DFT results

antiperovskite Ni₃CdC (Pm3̄m, #221) was studied in r2SCAN meta-GGA, where its total magnetic moment per atom equals 0.00 μ_B/atom.
Li2TiV2O5 (C2/m) was studied in HSE06 hybrid DFT, where its E_g (HSE06) equals 1.32 eV.
Within r2SCAN meta-GGA, Ba2Co4Ge3As (Amm2) is found to have a ΔE_f of -0.41 eV per atom.
Co9O8Cl2 (P-4m2) was studied in r2SCAN meta-GGA, where its volume per atom equals 13.1 Å³/atom.
Ti2SnSb3 (Cmcm) was studied in r2SCAN meta-GGA, where its bulk modulus B_0 equals 92 GPa.
Within r2SCAN meta-GGA, LuNpO4 (P4/mmm) is found to have a volume per atom of 12.2 Å³/atom.
Pt₂ThO₄ (I4₁/a, #88) was studied in r2SCAN+rVV10, where its total magnetic moment per atom equals 0.00 μ_B/atom.
Within HSE06 under pressure (with r2SCAN's cells and pressures), Ca8Se7 (Fm-3m) is found to have a HSE06 volume deformation potential of the minimum direct band gap of -0.40 eV.
GdHg₂ (P6/mmm, #191) was studied in r2SCAN meta-GGA, where its modulus of rigidity equals 30 GPa and its elastic modulus (E) equals 77 GPa.
Within r2SCAN+U, KTiF₄ (P2₁/m, #11) is found to have a volume per atom of 15.5 Å³/atom.
Within GGA-PBE, Pt₅Sn₂ (P4/mmm, #123) is found to have a bulk modulus B_0 of 172 GPa.
Within r2SCAN meta-GGA, LaOsSn (C2/m, #12) is found to have a volumetric mass density of 10.06 g/cm³, an E_compound − E_competing phases of 221 meV/atom, a cohesion energy of 5.50 eV per atom and a density of states at the Fermi energy of 0.24 per eV per atom.
Li₂MnNi₄Ga₃ (R3m, #160) was studied in r2SCAN meta-GGA, where its volume per atom equals 12.0 Å³/atom.
MnFeRe₂O₈ (P1, #1) was studied in r2SCAN+U, where its ΔE_f equals -1.83 eV per atom.
WBO4 (I41/amd) was studied in r2SCAN meta-GGA, where its highest magnetic moment on any atom equals 0.43 Bohr magnetons, its J_s equals 0.00 T and its energy of the lowest non-ferromagnetic order relative to the ferromagnetic state equals -82 meV per magnetic atom.
ThV2Si2C (P4/mmm) was studied in r2SCAN meta-GGA, where its volumetric mass density equals 7.36 g/cm³, its E_compound − E_competing phases equals -38 meV/atom, its cohesion energy equals 6.08 eV per atom and its density of states at the Fermi energy equals 0.54 per eV per atom.
Within r2SCAN meta-GGA, AgNbF₆ (R3̄, #148) is found to have a total magnetic moment per atom of 0.00 μ_B/atom.
Within GGA-PBE, Ni4P (P-421c) is found to have a volume per atom of 11.2 Å³/atom.
Within vdW-DF3-opt2, Mg₅O₄F₂ (P3̄m1, #164) is found to have an E_exf of 15.6 meV/Å^2.
Within r2SCAN+rVV10, TaO2Cl (Cmcm) is found to have a volume per atom of 15.8 Å³/atom.
Within diffusion Monte Carlo on cohesion (with LDA's fixed nodes, against r2SCAN+rVV10), cubic antiperovskite Ca₃SbN is found to have a DMC correction to the cohesive energy of -0.40 eV per atom.
Within GGA-PBEsol, MgFe2P2 (Pbcm) is found to have a volume per atom of 11.8 Å³/atom.
Within diffusion Monte Carlo on cohesion (with LDA's fixed nodes), wurtzite-derived Mg₂SbN₃ (Cmc2₁, #36) is found to have an E_coh (DMC) of 3.99 eV per atom.
LiLuS₂ (R3̄m, #166) was studied in GGA-PBE, where its modulus of rigidity equals 31.5 GPa and its elastic modulus (E) equals 78 GPa.
Ba₂AgBS₄ (Amm2, #38) was studied in r2SCAN+rVV10, where its volumetric mass density equals 4.36 g/cm³, its E_compound − E_competing phases equals 46 meV/atom and its cohesion energy equals 4.73 eV per atom.
Within r2SCAN+rVV10, LiBa6SbN2 (P-6m2) is found to have a ΔE_f of -0.72 eV per atom.
Sc₃IrC₄ (Immm, #71) was studied in r2SCAN meta-GGA, where its volume per atom equals 11.6 Å³/atom. As measured, Sc3IrC4 (C2/m) has a volume of 11.57 Å³/atom (diffraction).
Li₂B₁₁C₃ (Pm, #6) was studied in r2SCAN meta-GGA, where its ΔE_f equals -0.09 eV per atom.
Cs₂CrCl₄ (Cmce, #64) was studied in r2SCAN+rVV10 (remark: the magnetic order is undecided), where its highest magnetic moment on any atom equals 3.45 Bohr magnetons, its J_s equals 0.22 T and its energy of the lowest non-ferromagnetic order relative to the ferromagnetic state equals 0.0 meV per magnetic atom.
Within GGA-PBE, ScTa₄B₄C (Immm, #71) is found to have a volumetric mass density of 11.71 g/cm³, a cohesion energy of 7.71 eV per atom and a density of states at the Fermi energy of 0.25 per eV per atom.
Na₃TmPb₂Bi₂ (Fmmm, #69) was studied in GGA-PBE, where its ΔE_f equals -0.31 eV per atom.
Rb₃YF₆ (P2₁/c, #14) was studied in GGA-PBEsol, where its total magnetic moment per atom equals 0.00 μ_B/atom.